DFT results

Task: estimate the r2SCAN+rVV10 result for AcTe$_{2}$ [P4/nmm].
Answer: volume per atom 34 Å³/atom

Task: estimate the r2SCAN+D4 result for Ge$_{5}$Te$_{2}$ [P$\bar{4}$m2].
Answer: volume per atom 27 Å³/atom

Q: What does r2SCANh give for InAlSiO$_{4}$ [Pna2$_{1}$]?
A: The volume per atom is 15 Å³/atom.

Task: estimate the r2SCAN result for CsSrBiO$_{3}$ [P$\bar{3}$m1].
Answer: volume per atom 21 Å³/atom

Task: estimate the HSE06+D3 result for ordered ZrSe$_{1.5}$S$_{1.5}$ [Pm].
Answer: volume per atom 21 Å³/atom

Q: What does r2SCAN+rVV10 give for Na$_{2}$NbWO$_{5}$N [Pc]?
A: The volume per atom is 12 Å³/atom.

Q: What does r2SCAN give for RbTiO$_{2}$(OH) [Ama2]?
A: The volume per atom is 15 Å³/atom.

Q: What does r2SCAN give for ThSiO4 [I41/amd]?
A: The volume per atom is 13 Å³/atom.
In the lab, it shows a volume of 13.45 Å³/atom (diffraction).

Q: What does HSE06 give for LiCdInS$_{2}$ [P3m1]?
A: The volume per atom is 24 Å³/atom.

Q: What does HSE06 give for Th$_{2}$N$_{2}$Se [P$\bar{3}$m1]?
A: The volume per atom is 20 Å³/atom.

Q: What does r2SCAN+rVV10 give for Ra$_{2}$CaCl$_{6}$ [P$\bar{6}$2m]?
A: The volume per atom is 28 Å³/atom.

Task: estimate the HSE06+D3 result for ZrGeTe$_{4}$ [Cmc2$_{1}$].
Answer: volume per atom 27 Å³/atom
When it is measured, the volume is 29.04 Å³/atom (150 K, diffraction).

Q: What does rev-vdW-DF2 give for Cs$_{4}$HgTeF$_{4}$ [P$\bar{1}$]?
A: The volume per atom is 30 Å³/atom.

Q: What does PBE give for ZrPdBi [F$\bar{4}$3m]?
A: The volume per atom is 23 Å³/atom.

Q: What does r2SCAN give for Ca$_{2}$SbN$_{3}$ [C2/m]?
A: The volume per atom is 13 Å³/atom.

Task: estimate the HSE06 result for BaZn$_{2}$P$_{2}$ [Pnma].
Answer: volume per atom 21 Å³/atom
Experiment gives BaZn2P2 (I4/mmm) a volume of 21.37 Å³/atom (diffraction).